{"compound": "alpha-GeS", "method": "DFT-LDA", "cell volume per atom [Å³ per atom]": 18.9, "experiment": "volume 20.54 Å³/atom (diffraction)"}
{"compound": "fluorite-type AuIn2", "method": "GGA-PBEsol", "D(E) averaged from about 0.2 eV below to about 0.2 eV above E_F [states/eV per atom]": 0.345, "average Fermi velocity [10⁵ m/s]": 11.48}
{"compound": "Hf4CN(010) surface", "space_group": "Cmmm", "system": "15.2 Å thick", "method": "GGA-PBE", "nearest-neighbor distance averaged over all atoms [angstrom]": 2.241, "slab thickness between the outermost nuclei [angstrom]": 14.30, "shortest interatomic contact [angstrom]": 2.198}
{"compound": "Fe2Ni", "space_group": "I4/mmm", "system": "Pt substituting for Fe, under -2% of biaxial strain in the (001) plane, 1 in 18", "method": "GGA-PBE", "a [angstrom]": 2.439, "lattice parameter c [angstrom]": 11.41, "mean dopant–neighbour distance over the 12 closest atoms [angstrom]": 2.566, "relative change in volume per atom [%]": 0.965}
{"compound": "ilmenite-type MgGeO3(0001) surface", "space_group": "R-3", "system": "9.3 Å thick", "method": "GGA-PBEsol", "electron affinity χ [eV]": 2.19}
{"compound": "MnPdSi", "space_group": "P-62m", "method": "DFT-LDA", "mass density [g cm⁻³]": 7.961, "nearest-neighbor distance averaged over all atoms [angstrom]": 2.421, "a [angstrom]": 6.311, "lattice parameter c [angstrom]": 3.437, "average distance between Si and its 9 nearest neighbours [angstrom]": 2.483}
{"compound": "Nb2C", "space_group": "Pnma", "system": "neutral C vacancy, 24-atom cell", "method": "GGA-PBEsol", "mean radial shift ⟨Δr⟩ of the defect's first neighbours (negative if inward) [angstrom]": 0.028, "largest displacement of a host atom [angstrom]": 0.068}
{"compound": "B20 NiSi(001) surface", "system": "11.3 Å thick", "method": "r2SCAN meta-GGA", "D(E) averaged from about 0.2 eV below to about 0.2 eV above E_F [states/eV per atom]": 0.335}
{"compound": "MgCdZn2O4(010) surface", "space_group": "Amm2", "system": "11.8 Å thick", "method": "vdW-DF", "remark": "doubtful: it includes the strain energy of another functional's geometry", "surface formation energy [J/m²]": 2.32}
{"compound": "rhombohedral MoS2", "system": "nanosheet, 2 ML", "method": "HSE06@PBE", "calculated band gap [eV]": 1.76}
{"compound": "GeSi5C5Sn", "space_group": "P3m1", "system": "substitutional Sb on the Si site (site 1 of 5), on 1 of 15 sublattice sites", "method": "LAK", "remark": "doubtful: it includes the strain energy of another functional's geometry", "substitution energy E_sub [eV]": 3.59}
{"compound": "TiCrCo4", "space_group": "F-43m", "system": "substitutional Ta on the Ti site, on 1 of 4 sublattice sites", "method": "GGA-PBE", "substitution energy E_sub [eV]": 0.11}
{"compound": "SnGe", "space_group": "Iba2", "method": "PET-OMAD-S (machine-learned potential)", "ΔH_mix from the Ia-3 end members Sn and Ge [meV/atom]": 30.38}
{"compound": "TiGeSi", "space_group": "P2/c", "system": "(001) surface, 9.1 Å film", "method": "PET-OMat-S (machine-learned potential)", "surface formation energy [J/m²]": 1.52}
{"compound": "HfGeO4", "space_group": "I41/a", "system": "neutral O interstitial, 24-atom cell, from the pure elements", "method": "MACE-MPA-0 (machine-learned potential)", "E_form [eV]": 2.57}
{"compound": "B2 CoAl(110) surface", "space_group": "Pm-3m", "system": "6.0 Å thick", "method": "GGA-PBEsol", "nearest-neighbor distance averaged over all atoms [angstrom]": 2.421, "slab thickness between the outermost nuclei [angstrom]": 4.163, "shortest interatomic contact [angstrom]": 2.388}
{"compound": "KNaAu2S2", "space_group": "Amm2", "method": "rSCAN", "calculated band gap [eV]": 2.26}
{"compound": "Cu2O", "space_group": "P4_2/nnm", "system": "substitutional Mn on the Cu site, biaxial ε_∥ = -1.5% on (001), doping level 1/16", "method": "HSE06 hybrid DFT", "calculated largest energy gap near the Fermi level [eV]": 0.936, "calculated E_gap (HOMO-LUMO) [eV]": 0.505, "total spin magnetic moment of the cell [μB]": 4, "largest single-site spin moment (m_max) [μB]": 3.473, "experiment": "undoped Cu2O (phase not stated): band gap 2.17 eV (cubic)"}
{"compound": "Ge2STe(010) surface", "space_group": "Cm", "system": "9.9 Å thick", "method": "HSE03", "remark": "doubtful: the cells may differ in a second way, such as a distortion that only some of them made, so their differences needn't come from the stated change", "calculated E_g (direct) [eV]": 0.944}
{"compound": "Ti6CN5", "space_group": "P2/m", "system": "Cr substituting for Ti (site 2 of 4), 1 in 12", "method": "r2SCAN meta-GGA", "D(E) averaged from about 0.4 eV below to about 0.4 eV above E_F [states/eV per atom]": 0.377, "spin polarization around the Fermi energy [%]": -1.86, "total spin magnetic moment of the cell [μB]": 1.743, "largest single-site spin moment (m_max) [μB]": 2.188}
{"compound": "WO3", "space_group": "P-42_1m", "system": "neutral interstitial O, supercell of 32 atoms", "method": "GGA-PBE", "total spin magnetic moment of the cell [μB]": 2, "largest single-site spin moment (m_max) [μB]": 1.743}
{"compound": "HfPtS2Te2", "system": "nanosheet", "method": "rSCAN", "remark": "doubtful", "electron affinity χ [eV]": 4.62}
{"compound": "TiTaAl4", "space_group": "P2/m", "method": "DFT-LDA", "shortest interatomic contact [angstrom]": 2.654}
{"compound": "In5GaSb2As4", "space_group": "Pm", "method": "GGA-PBE", "ΔH_f [eV per atom]": -0.20}